## cubic CoFe$_2$O$_4$ (cobalt iron oxide) (Fd$\bar{3}$m, no. 227)
PET-OMat-S (machine-learned potential) results
volume: 11.2 Å^3/atom

## hexagonal Ti-V-Ga compound Ti$_2$V$_3$Ga$_3$ (P6$_3$/mcm, no. 193)
PBE results
volume: 15.2 Å^3/atom

## orthorhombic BaFe$_2$Te$_3$ (barium iron telluride) (Cmcm, no. 63)
PBEsol results
remark: doubtful
volume: 28.2 Å^3/atom

## rhombohedral InAl$_5$N$_6$ (indium aluminum nitride) (R3, no. 146)
AM05 results
volume: 11.2 Å^3/atom

## Pb4SSe3 (Pm), at 2 GPa
rev-vdW-DF2 results
volume: 27.6 Å^3/atom

## orthorhombic GeHfO$_4$ (Cmmm, no. 65)
rSCAN results
volume: 10.9 Å^3/atom
observed: GeHfO4 (I41/a): volume 10.34 Å³/atom (diffraction)

## tetragonal Ni-Zn-Ga compound Ni$_5$Zn$_4$Ga (P4/m, no. 83)
r2SCAN results
volume: 11.6 Å^3/atom

## trigonal HfTa$_2$C$_2$Si (P$\bar{3}$m1, no. 164), at 2.5 GPa
MACE-MPA-0 (machine-learned potential) results
volume: 13.4 Å^3/atom

## rhombohedral Ga$_4$C (gallium carbide) (R$\bar{3}$m, no. 166), -1% biaxial strain in the (0001) plane
r2SCAN results
volume: 18.3 Å^3/atom

## CaZrSb2 (R-3m)
BLYP results
volume: 30.0 Å^3/atom

## orthorhombic Sr$_4$Fe$_5$P$_5$ (strontium iron phosphide) (Cmcm, no. 63)
PBE results
volume: 19.5 Å^3/atom

## monoclinic W$_3$ReO$_{12}$ (tungsten rhenium oxide) (Cm, no. 8), at 5 GPa
PET-MAD-S 1.6 (machine-learned potential) results
volume: 13.3 Å^3/atom

## B1 HfN
r2SCAN+rVV10 results
volume: 11.4 Å^3/atom
observed: volume 11.53 Å³/atom (diffraction)

## tetragonal SnHgS$_2$ (tin mercury sulfide) (P4/mmm, no. 123)
MACE-MPA-0 (machine-learned potential) results
volume: 23.3 Å^3/atom

## cubic Ca-Ga compound CaGa$_5$ (F$\bar{4}$3m, no. 216), at 1 GPa
WC results
volume: 19.4 Å^3/atom

## monoclinic Co-Ag-Al compound Co$_2$Ag$_2$Al$_3$ (Cm, no. 8), -2% uniaxial strain along [001]
EAM (force field) results
remark: doubtful: it relaxed to a cell whose proportions differ from the given one's by over 8%
volume: 15.1 Å^3/atom

## tetragonal La$_2$FeAlO$_6$ (lanthanum iron aluminum oxide) (P4/mmm, no. 123)
PET-OMat-S (machine-learned potential) results
volume: 11.3 Å^3/atom

## rhombohedral ZnHgSSe (R3m, no. 160), -1% biaxial strain in the (0001) plane
PET-OMAD-S+D3(BJ) (machine-learned potential) results
volume: 22.8 Å^3/atom

## monoclinic PtNiGeSi (Pm, no. 6)
PBEsol results
volume: 13.9 Å^3/atom

## tetragonal LiMnAs (lithium manganese arsenide) (P4/nmm, no. 129)
PET-OMat-S (machine-learned potential) results
volume: 14.9 Å^3/atom

## orthorhombic Ba$_2$BiTaO$_6$ (barium bismuth tantalum oxide) (Pmm2, no. 25), +4.5% biaxial strain in the (001) plane
PET-OMAD-S (machine-learned potential) results
remark: doubtful: it relaxed to a cell whose proportions differ from the given one's by over 8%
volume: 16.4 Å^3/atom

## orthorhombic ZrTi$_2$N$_3$ (zirconium titanium nitride) (Fmmm, no. 69)
PBEsol results
volume: 10.3 Å^3/atom

## rhombohedral LiAgCl$_3$ (lithium silver chloride) (R3c, no. 161)
PBE results
volume: 21.7 Å^3/atom

## rhombohedral Ti-Nb-Ru-Al compound Ti$_2$NbRu$_4$Al (R$\bar{3}$m, no. 166), +0.8% biaxial strain in the (11-20) plane
PBE results
volume: 14.9 Å^3/atom

## B20 RuGe
PBEsol results
volume: 14.1 Å^3/atom

## rhombohedral PbZnS$_2$ (lead zinc sulfide) (R$\bar{3}$m, no. 166)
PBEsol results
volume: 20.3 Å^3/atom

## β-InSe, +1.6% biaxial strain in the (0001) plane
LDA results
volume: 28.6 Å^3/atom

## tetragonal Ag$_2$MnTiF$_8$ (silver manganese titanium fluoride) (I$\bar{4}$, no. 82)
PBE+U results
volume: 14.1 Å^3/atom

## monoclinic Ga$_3$AlAs$_3$Sb (Cm, no. 8), +0.8% uniaxial strain along [001]
PET-OMat-S (machine-learned potential) results
volume: 25.3 Å^3/atom

## hexagonal Ti-Sn compound Ti$_2$Sn (P6$_3$/mmc, no. 194), +0.5% biaxial strain in the (0001) plane
PET-OMat-S (machine-learned potential) results
volume: 18.6 Å^3/atom
observed: unstrained Ti2Sn (P63/mmc): volume 17.81 Å³/atom (diffraction)

## hexagonal Ni-Fe compound Ni$_3$Fe (P$\bar{6}$m2, no. 187)
MACE-MPA-0 (machine-learned potential) results
volume: 11.2 Å^3/atom
observed: Ni3Fe (Pm-3m): volume 11.14 Å³/atom (diffraction)

## rhombohedral Sn$_3$SiO$_8$ (R$\bar{3}$, no. 148), +1% biaxial strain in the (0001) plane
rigid-ion Morse (force field) results
volume: 10.4 Å^3/atom